First-principles data

compound; symmetry; system; method; remark; result; observed
Mg2AgGaTe4; I-42m; uniaxially strained by +1.5% along [001]; HISS; -; volume 32.1 Å^3/atom; -
Li8Po3Te; Pm-3m; -; DFT-PBEsol; -; "longitudinal sound speed in the polycrystalline material 3.147 km s⁻¹; transverse sound velocity vt of the polycrystalline aggregate 1.865 km s⁻¹; Debye temperature from elastic wave velocities 213.6 K"; -
In2Ge2Te7; Fd-3m; -; DFT (r2SCAN); -; volume 32.1 Å^3/atom; -
NaLaIn2Cl6; R3; -; DFT-PBEsol; doubtful; hole effective mass mh* harmonically averaged over directions 4.275 m0; -
In3PSb2; I-4m2; -; DFT (r2SCAN); -; E_form -0.24 eV atom⁻¹; -
Y3Bi5O4; C2; on the lattice of Y3Sc5O4; DFT (r2SCAN); -; minimum optical phonon frequency ω_min at the Γ point (imaginary modes negative) 44.65 cm⁻¹; -
Ag2CdZrO4; I-4; -; hybrid DFT (HSE06); without LO-TO splitting; highest optical phonon frequency at Γ 712 cm⁻¹; -
Cs2ThBr3Cl2I; Fmm2; -; hybrid DFT (HSE06); doubtful: it includes the strain energy of another functional's geometry; Cs2ThBr5I–Cs2ThCl5I mixing energy (I4mm endmembers as reference) -0.839 meV/atom; -
HfSiO4; F-43m; -; r2SCANh; -; computed bandgap 6.17 eV; HfSiO4 (amorphous): band gap 6.0 eV
Mg3Hf2TiIr3Ga3; Imm2; +3.6% biaxial strain in the (001) plane; DFT-PBEsol; -; minimum optical phonon frequency ω_min at the Γ point (imaginary modes negative) 40.91 cm⁻¹; -
La3LuCu4O4; I4mm; -; AM05; -; computed bandgap 0.00 eV; -
1T-NbTe2; -; -; vdW-DF-C09; without LO-TO splitting; highest optical phonon frequency at Γ 258 cm⁻¹; NbTe2 (monoclinic distorted 1T, C2/m): highest zone-centre phonon 254.1 cm⁻¹ (Raman spectroscopy)
CsAgHgSe2; I-4m2; -; DFT (r2SCAN); doubtful; hole effective mass mh* harmonically averaged over directions 0.478 m0; -
ordered Sc0.6Ga0.4N; C2/m; -; GW (G0W0@r2SCAN); -; computed minimum vertical band gap 2.677 eV; -
Cu3TaS3Te; R3m; +3.38% shear strain between [0001] and [1-100]; DFT (r2SCAN); -; computed bandgap 1.66 eV; -
Ca4Ir2InGaN2; I4/mmm; -; r2SCAN+SOC; -; volume 19.4 Å^3/atom; -